Crystal & Space group & System & measured & Method & Remark & Result \\
\hline
Si3CO8 & C2 & - & - & r²SCAN+D3(BJ) & - & electron effective mass m* 0.59 m0 \\
ordered Cd0.75Zn0.25S & R-3m & at a pressure of 4 GPa & - & MACE-MPA-0 (machine-learned potential) & - & average volume per atom 18.9 Å³ per atom \\
Zr4TaN4 & I4/m & +1% biaxial strain parallel to (001) & - & r2SCAN & - & calculated band gap 0.00 eV \\
Cd2SnPbP3As & P1 & lattice fixed to that of Cd2SnPbP3Sb & - & r2SCAN & - & ⟨d_NN⟩ 2.604 Å; average nearest-neighbor distance at the 4-coordinate As site 2.704 Å \\
Sn4Pb2STe5 & P3m1 & - & - & r2SCAN & - & formation energy from the elements -0.36 eV atom⁻¹ \\
Y2CoIn8 & P4/mmm & lattice fixed to that of Sc2CoIn8 & - & PBEsol & - & density of electronic states g(E) within roughly 0.4 eV on either side of the Fermi level 0.389 states/eV per atom; G_VRH 46.53 GPa; isotropic Young's modulus in the Voigt–Reuss–Hill (VRH) scheme 119.7 GPa; stiffness matrix element C11 159.0 GPa; stiffness matrix element C12 58.77 GPa; stiffness matrix element C13 61.45 GPa \\
sodium indate (NaInO2) & R-3m & -1.6% strain applied along the [1-100] axis & - & SevenNet-l3i5 (machine-learned potential) & - & strain energy 1.734 meV/atom; uniaxial tensile stress (negative in compression) -2.683 GPa \\
ordered Ga0.625Al0.375Sb0.625As0.375 & Pm & - & - & r2SCAN & - & average nearest-neighbor distance at the 4-coordinate Sb site 2.683 Å \\
Co2Pd4Ni3 & C2/m & - & - & EAM (force field) & - & average volume per atom 13.0 Å³ per atom \\
magnesium metasilicate (MgSiO3) & P21/c & +3% biaxial strain parallel to (100) & - & PBEsol & - & lowest zone-center optical phonon frequency (negative if imaginary) 66.40 cm⁻¹ \\
Na2SnBrI3 & I4mm & at a pressure of 3 GPa & - & N12 & doubtful: the k-mesh, or the interpolation on it, may be too coarse & directionally averaged hole effective mass (harmonic mean) 0.104 m0 \\
3C-barium ruthenate & - & - & - & r2SCAN & - & formation energy from the elements -2.06 eV atom⁻¹ \\
H2Hg2O3 & P-3m1 & on the lattice of H2Cd2O3 & - & rev-vdW-DF2 & - & ⟨d_NN⟩ 1.580 Å; average nearest-neighbor distance at the 6-coordinate Hg site 2.389 Å \\
As2Ir2O7 & Fd-3m & - & - & r2SCAN & - & average volume per atom 11.1 Å³ per atom \\
La4SbP2S & P2/m & - & - & r²SCAN+SOC & - & formation energy from the elements -1.91 eV atom⁻¹ \\
CrBi4Te7 & C2/m & - & - & HSE06 & - & magnetic moment per atom 0.33 μ_B/atom \\
Sc2SeO5 & Aem2 & - & - & r²SCAN+D3(BJ) & - & calculated band gap 3.90 eV \\
carbon diselenide (CSe2) & Pnma & - & - & rVV10 & - & electron effective mass m* 1.12 m0 \\
NbRu4Al3 & Cmmm & - & - & HSE06 & doubtful: it includes the strain energy of another functional's geometry & total-energy difference E − E(ordered P4/mmm) 4.553 meV/atom \\
cubic nickel monoxide & - & - & shear modulus 84 GPa (298 K, fully dense), Young's modulus 231.9 GPa (single crystal, 298 K), Poisson's ratio 0.28 (single crystal, 298 K) & rev-vdW-DF2 & - & spin polarisation near the Fermi level -17.23 %; G_VRH 50.57 GPa; isotropic Young's modulus in the Voigt–Reuss–Hill (VRH) scheme 137.9 GPa; ν_H 0.364 \\
Co2Cu3In5 & P3m1 & - & - & r2SCAN & doubtful: it includes the strain energy of another functional's geometry & formation energy from the elements 0.29 eV atom⁻¹ \\
RhCo2Ni2Al5 & P4/mmm & - & - & PBEsol & - & lowest zone-center optical phonon frequency (negative if imaginary) 95.35 cm⁻¹ \\
ScZr2Rh4Zn & R-3m & - & - & PET-MAD-S 1.6 (machine-learned potential) & - & lowest zone-center optical phonon frequency (negative if imaginary) 71.59 cm⁻¹ \\
VReFe4 & F-43m & +1% biaxial strain in the (001) plane & - & r2SCAN & doubtful & magnetic moment per atom 1.72 μ_B/atom \\